Simulation summary

KRbH$_{2}$F$_{4}$ in No. 97
functional: mBEEF
formation energy: -2.40 eV per atom

Ti$_{2}$WIn in No. 123
functional: DFT (PBEsol)
phonon-limited resistivity at 300 K: 32.8 μΩ cm

Pb$_{2}$SeTe in No. 166
functional: BLYP
calculated smallest direct gap: 0.593 eV
experiment: PbSe0.5Te0.5 (alloy, Fm-3m): band gap = 0.3 eV (300 K, optical gap)

Mg$_{2}$PdAuAl in No. 15
functional: hybrid DFT (HSE06)
remark: doubtful
energy of mixing from Mg2Pd2Al and Mg2Au2Al in the Immm structure: -15.34 meV/atom

B$_{4}$N$_{2}$PAs in No. 160, -0.5% uniaxial strain along [0001]
functional: GFN1-xTB (tight binding)
volume: 9.2 Å³ per atom

Cu2SiSe3 in Imm2, on the lattice of Cu2SiS3
functional: HSE12s
calculated band gap: 0.71 eV

Mg$_{2}$Cd$_{2}$Zn$_{2}$Se$_{5}$S in No. 5
functional: r2SCAN-L
hole mass (harmonic mean over directions): 0.418 m_e

CaMgZnAl in F-43m
functional: DFT (r2SCAN)
volume: 21.1 Å³ per atom